## InAl3As4 (Amm2)
DFT-PBEsol results
volume: 24 Å³/atom

## Si2 Sr1 (I41/amd)
DFT (LDA) results
volume: 22 Å³/atom
experiment: volume 22.63 Å³/atom (diffraction)

## Al3 Cd1 Ga1 Mg1 O8 (R3m)
MACE-MPA-0+D3(BJ) (machine-learned potential) results
volume: 10 Å³/atom

## S3 Sb2 (Pnma)
DFT (LDA) results
volume: 23 Å³/atom
experiment: volume 24.33 Å³/atom (225 K, diffraction)

## ZnCdO2 (P4/mmm)
SevenNet-l3i5 (machine-learned potential) results
volume: 12 Å³/atom

## S1 Se3 Sn2 (P-3m1)
PBE+D3(BJ) results
volume: 25 Å³/atom

## As1 In4 P1 Sb2 (Pm)
DFT-PBE results
volume: 32 Å³/atom

## CuAu-type NaBi
MACE-MPA-0 (machine-learned potential) results
volume: 29 Å³/atom